DFT results

[DFT-PBEsol] monoclinic Cu2GeS3 (space group Cc): calculated energy band gap = 0.17 eV [experiment: band gap = 1.65 eV (powder, 295 K, quantum-efficiency edge)]
[hybrid DFT (HSE06)] (110)-oriented BaHfWN4 surface (space group P21/m), film thickness 7.9 Å: calculated energy band gap = 2.86 eV
[DFT (LDA)] (110)-oriented MgNiN surface (space group P4/mmm), film thickness 8.8 Å: net magnetization = 0.04 μB/atom
[DFT (r2SCAN)] Au8Ag3, slab cut parallel to the (100) plane, thickness ≈ 13 Å, indexed as {510} in the underlying cubic cell, Pt substituted for the outermost Au: electronic density of states near the Fermi level (within about 0.2 eV) = 0.283 states/eV per atom
[DFT-PBEsol] Mg2MnNi3 (space group P63/mmc): electronic density of states near the Fermi level (within about 0.4 eV) = 0.684 states/eV per atom, spin polarization ratio near the Fermi energy = 15.37 %, largest on-site spin moment = 2.942 μ_B
[BEEF-vdW] Ti3Cu (space group P4/mmm), neutral Ti vacancy (next to 12 Ti), 32-atom cell, Cu-rich (remark: doubtful: it includes the strain energy of another functional's geometry): defect formation energy = 2.88 eV
[PET-OMat-S (machine-learned potential)] Mg2FeRh4Ge (space group P4/mmm), neutral Rh-on-Mg antisite (site 1 of 2), 32-atom host supercell, chemical potentials taken from the elemental phases: defect formation energy = 1.87 eV
[PET-OMAD-S (machine-learned potential)] Y2TiNbGe2 (space group P-4m2), neutral Nb-on-Y antisite, 24-atom cell, from the pure elements: defect formation energy = 1.19 eV
[PET-OMat-S (machine-learned potential)] HfNi2Cu (space group I4/mmm): incompressibility = 164 GPa
[SG4] (11-20)-oriented TlCdInBr6 surface (space group P312), film thickness 7.0 Å (remark: doubtful: it includes the strain energy of another functional's geometry): specific surface energy = 0.07 J/m^2
[DFT-PBEsol] orthorhombic SrIrO3: electronic density of states near the Fermi level (within about 0.4 eV) = 0.622 states/eV per atom
[r2SCAN+D3(BJ)] bromine(I) chloride (BrCl) (space group Cmcm): lattice constant a = 6.458 Å, cell parameter along the b axis = 4.610 Å, cell parameter along the c axis = 7.700 Å, ρ = 3.342 g/cm3, mean nearest-neighbour distance = 2.395 Å, mean interatomic distance between chlorine and its 2 nearest neighbouring atoms = 2.395 Å
[DFT-PBEsol] MgCuP (space group P63/mmc), Ga substituting for Mg, Ga doping level: 5.56%: electronic density of states near the Fermi level (within about 0.4 eV) = 0.111 states/eV per atom
[DFT (r2SCAN)] Mn2Ta2O7 (space group C2/m), Hf substituting for Ta, 1 in 6 (remark: not the ground state): lattice constant a = 6.612 Å, cell parameter along the b axis = 8.876 Å, cell parameter along the c axis = 5.350 Å, mean distance between the dopant and its 4 nearest neighbours = 1.970 Å, ΔV_atom/V_atom = -1.185 %
[hybrid DFT (HSE06)] Ru7Co (space group P-6m2), Fe substituting for Ru (site 4 of 4), Fe doping level: 14.3%: electronic density of states near the Fermi level (within about 0.4 eV) = 0.582 states/eV per atom, spin polarization ratio near the Fermi energy = -1.33 %, net spin magnetic moment per cell = 4.451 μ_B, largest on-site spin moment = 3.274 μ_B
[DFT (r2SCAN)] SrHfPt (space group P4/nmm): electronic density of states near the Fermi level (within about 0.2 eV) = 0.834 states/eV per atom
[DFT-PBEsol] Ga7P6Sb (space group R3m), neutral Ga-on-P antisite (site 2 of 6), 42-site supercell (remark: doubtful: the moment doesn't fit the electron count, so bands are partly filled on this k-mesh): calculated E_gap (HOMO-LUMO) = 0.000 eV
[PET-OMat-S (machine-learned potential)] KVCl6 (space group F-43m): ΔE_f = -1.44 eV atom⁻¹
[DFT (r2SCAN)] KNa2 (space group P63/mmc), neutral Na interstitial, 36-atom cell: electronic density of states near the Fermi level (within about 0.4 eV) = 0.546 states/eV per atom
[DFT (r2SCAN)] (10-11)-oriented Yb5Si3 surface (space group P63/mcm), film thickness 4.8 Å: WF = 2.88 eV
[MACE-MPA-0 (machine-learned potential)] (010)-oriented Ca3Ni2Ga3 surface (space group C2/m), film thickness 8.2 Å: specific surface energy = 0.97 J/m^2
[DFT-PBEsol] Sr2GeTe4 (space group Ama2), Sb substituting for Te (site 3 of 3), 1 of 16 replaced: energy of substitution = 1.45 eV
[DFT (r2SCAN)] BaAu3Bi3 (space group P63/m), neutral Ba-on-Bi antisite, 28-site supercell: average outward displacement of the defect's nearest neighbors = -0.053 Å, largest host-atom relaxation distance = 0.240 Å
[r2SCAN+D3(BJ)] TiRe2S3Se3 (space group Cm): ρ = 7.255 g/cm3, mean nearest-neighbour distance = 2.424 Å, lattice constant a = 12.84 Å, cell parameter along the b axis = 3.227 Å, cell parameter along the c axis = 9.823 Å, β (conventional cell) = 122.1 degrees
[WC] Ba4CaAg (space group P4/mmm) (remark: doubtful: it includes the strain energy of another functional's geometry): ΔE_f = 0.04 eV atom⁻¹
[DFT (r2SCAN)] ZrTiN2 (space group P4mm): lattice constant a = 3.140 Å, cell parameter along the c axis = 13.30 Å
[r2SCAN+rVV10] MgPt2Ga (space group Fmmm): average volume per atom = 14.8 A^3/atom
[HISS+SOC] potassium hexabromoiridate (K2IrBr6) (space group Fm-3m), (111) surface plane, film thickness 17.6 Å: WF = 6.42 eV
[r2SCAN+SOC] Hf4Zr2C5 (space group R-3m): electronic density of states near the Fermi level (within about 0.4 eV) = 0.360 states/eV per atom
[r2SCAN+SOC] MgGa2 (space group P63/mmc): ΔE_f = -0.15 eV atom⁻¹ [experiment: MgGa2 (phase not stated): formation enthalpy = -27.72 kJ/mol (derived from measured fusion and liquid mixing enthalpies, fusion and mixing calorimetry)]
[rVV10] HfZrTaS6 (space group P312): ΔE_f = -1.49 eV atom⁻¹
[DFT (r2SCAN)] Si3GeSn2 (space group P3m1), Al substituting for Si (site 5 of 6), 1 of 18 replaced: electronic density of states near the Fermi level (within about 0.4 eV) = 0.125 states/eV per atom